Simulation summary

HSE06 predicts that ReFe in Pmma, No. 51 (lattice fixed to that of MnFe) has a theoretical band-gap energy of 0.00 eV. HSE06 predicts that ordered Sn0.5Si1.5O3 in R3, No. 146 (R3 site ordering, fraction of unlike pairs = 46%) has a theoretical band-gap energy of 2.58 eV. Experimentally, unstrained SnBr2 (Pnma) has a band gap of 3.4 eV (powder, 300 K, diffuse reflectance). DD-r2SCANH gives SnBr2 in Pnma (+3% uniaxial strain along [001]) a theoretical band-gap energy of 3.56 eV. TM gives InZnSb in R3m a theoretical band-gap energy of 0.00 eV. mBEEF predicts that Ti3S4Te2 in P-3m1, No. 164 has a theoretical band-gap energy of 0.00 eV. r2SCANh gives Ba2TlNbO6 in C2/m, No. 12 a theoretical band-gap energy of 3.43 eV. HSEsol gives C24H18N6 in P-1, No. 2 a theoretical band-gap energy of 0.45 eV. r2SCAN gives CsMg2Cd2As3 in Pmmm, No. 47 a theoretical band-gap energy of 1.07 eV. HSE06 predicts that Ba2GaO3Br in P4/nmm, No. 129 (9 GPa) has a theoretical band-gap energy of 3.89 eV. PBEsol+U predicts that Zn4P6N12O in I-43m, No. 217 has a theoretical band-gap energy of 3.05 eV. SOGGA11-X gives CsBrF2 in P63/mmc, No. 194 a theoretical band-gap energy of 7.09 eV. OFR2 gives HgSnS in Cmcm, No. 63 (1 GPa) a theoretical band-gap energy of 0.00 eV. HISS predicts that ordered SrNi2Mg1.5Zn1.5 in Cmmm, No. 65 has a theoretical band-gap energy of 0.00 eV. HSE06 predicts that H-type La2Si2O7 (ε_[010] = +0.75%, uniaxial) has a theoretical band-gap energy of 6.81 eV. HSE06 predicts that InGeP in P3m1, No. 156 has a theoretical band-gap energy of 0.71 eV. HSE06 predicts that VNi3Se4 in P-42m, No. 111 ((001)-plane biaxial strain: +2%) has a theoretical band-gap energy of 0.00 eV. TPSS predicts that Li14P2N6O3 in P-3, No. 147 ((0001)-plane biaxial strain: +2.4%) has a theoretical band-gap energy of 3.67 eV. LDA gives NbF5 in P4/n, No. 85 (3 GPa) a theoretical band-gap energy of 5.06 eV. r2SCAN+D3(BJ) predicts that HfCl2 in Fmm2, No. 42 (lattice fixed to that of TiCl2) has a theoretical band-gap energy of 0.86 eV. r2SCAN+rVV10 predicts that Al3B3N4P2 in P3m1, No. 156 has a theoretical band-gap energy of 0.00 eV. rVV10 predicts that FrK2NbO4 in I-42m, No. 121 (applied [110]–[001] shear of +4.5%) has a theoretical band-gap energy of 3.30 eV. SCAN+rVV10 predicts that ordered CdW0.5Mo0.5N2 in P-6m2, No. 187 has a theoretical band-gap energy of 0.00 eV. PBEsol+SOC gives Mg2Co2Ga in Immm, No. 71 a theoretical band-gap energy of 0.00 eV. HSE03 predicts that Ag2CdSiS3Te in Cm, No. 8 ((001) plane strained biaxially by +2.4%, remaining dimensions unchanged) has a theoretical band-gap energy of 1.23 eV. SCAN gives TiRu2MoN4 in P-3m1, No. 164 a theoretical band-gap energy of 0.00 eV. rVV10 gives C3S8 in P-1, No. 2 a theoretical band-gap energy of 1.24 eV. LAK gives HfMoN2 in P-6m2, No. 187 (4 GPa) a theoretical band-gap energy of 0.00 eV. HSE06 gives Ti7AlN2 in Fm-3m, No. 225 a theoretical band-gap energy of 0.00 eV. DSH gives C6H18SSi2 in C2/c, No. 15 (4 GPa) a theoretical band-gap energy of 8.15 eV. PBEsol predicts that MgTi2TaO6 in R3, No. 146 ((0001)-plane biaxial strain: -1.6%) has a theoretical band-gap energy of 0.00 eV. r2SCAN+rVV10 predicts that Co6GaAl5 in Cmmm has a theoretical band-gap energy of 0.00 eV. r2SCAN+SOC predicts that Mn2AlZn in P4/mmm, No. 123 has a theoretical band-gap energy of 0.00 eV.